Calculations on Cu₄HF₃ [#221] with MN12-L yield a conduction-band effective mass of 0.58 m0.

Calculations on Ca3PbSe4 [P4/mmm] with GLLB-SC yield a directional harmonic mean hole mass ⟨1/mh*⟩⁻¹ of 0.205 m0.

With LAK, we obtain for AlB2-type VB2 [P6/mmm] (-0.8% biaxial strain in the (0001) plane) an average DOS within approximately ±0.2 eV of the Fermi level of 0.391 states/eV per atom, an average vF of 5.052 10⁵ m/s, a strain-induced change in total energy of 2.605 meV atom⁻¹ and a ⟨σ∥⟩ (tension positive) of -6.193 GPa.

With PET-MAD-S 1.6 (machine-learned potential), we obtain for Au₂AlInS₄ [#17] a mean atomic volume of 22.7 A^3/atom.

Calculations on La3O4At [P4/mmm] with LC-ωPBE yield a photon energy at which the absorption coefficient reaches 10 μm⁻¹ of 9.806 eV, a 589 nm reflectivity of 7.764 %, a RI at 589 nm of 1.772, an extinction coefficient at 589 nm of 0.000, a RI at 193 nm of 1.909 and an extinction coefficient at 193 nm of 0.000.

Calculations on Mg3MnO4 [Cmmm] with r²SCAN yield a mean atomic volume of 9.7 A^3/atom.

With PBEsol+U, we obtain for Li₂PbMnCl₆ [#2] (uud state) a largest single-site spin moment (m_max) of 4.444 Bohr magnetons and an energy relative to the ferromagnetically initialized state of -1.177 meV per Mn atom.

With rev-vdW-DF2, we obtain for MgAt₂ [#164] a heat of formation of -1.05 eV per atom.

Calculations on Zr₂FeRh [#225] with mBEEF (remark: doubtful: it includes the strain energy of another functional's geometry) yield an energy relative to the Cmmm phase of 10.19 meV atom⁻¹.

Calculations on AgAl₄ [#166] (-3.6% strain along [11̄00], no Poisson relaxation) with r2SCAN+SOC yield an average DOS within approximately ±0.2 eV of the Fermi level of 0.279 states/eV per atom.

With GGA-PBEsol, we obtain for GaBr₂I [#194] (remark: doubtful: it relaxed to a cell whose proportions differ from the given one's by over 8%) a second-order elastic constant C44 of -4.18 GPa.

Calculations on TaW₅Ti [#42] with GGA-PBEsol yield a lowest ω_opt(Γ) (< 0 if imaginary) of 50.70 cm-1.

Calculations on Mo2Re2S3Te5 [P3m1] (at 2 GPa) with r2SCAN+rVV10 yield a volumetric strain of -4.590 %.

Calculations on Mn2CAs2O2 [C2/m] with r2SCAN+rVV10 yield a net magnetization of 0.00 μB/atom.

With GGA-PBEsol, we obtain for ZrTa₆C₇ [#12] (+2% isotropic strain within the (001) plane) an average DOS within approximately ±0.4 eV of the Fermi level of 0.306 states/eV per atom, a strain-induced change in total energy of 17.64 meV atom⁻¹ and a ⟨σ∥⟩ (tension positive) of 12.24 GPa.

Calculations on CaIrP [#26] with GGA-PBEsol yield a mean atomic volume of 19.0 A^3/atom.

In experiments on unstrained SrSnO3 (Pnma), the volume is 13.07 Å³/atom (diffraction). Calculations on SrSnO₃ [#74] (+2.4% strain applied along the [010] axis) with r²SCAN yield a mean atomic volume of 13.5 A^3/atom.

With optB88-vdW, we obtain for AlTaSe₄ [#10] (remark: doubtful: it includes the strain energy of another functional's geometry) a heat of formation of -0.78 eV per atom.

With OFR2, we obtain for NiAs-type TiTe an average DOS within approximately ±0.2 eV of the Fermi level of 0.704 states/eV per atom and an average vF of 2.093 10⁵ m/s.

Calculations on MoTlCl₆ [#225] with WC yield a lowest ω_opt(Γ) (< 0 if imaginary) of -34.78 cm-1.

Calculations on BaLa₅O₈ [#82] with SevenNet-0 (machine-learned potential) yield a mean atomic volume of 16.0 A^3/atom.

With SevenNet-l3i5 (machine-learned potential), we obtain for Cr₂Ni₃ [#139] a mean atomic volume of 10.9 A^3/atom.

With HISS, we obtain for NpRu2Ge2 [I4/mmm] a net magnetization of 0.79 μB/atom.

Calculations on Ba2Zn2PAsO [Cm] with GGA-PBEsol yield a calculated E_gap of 0.78 eV.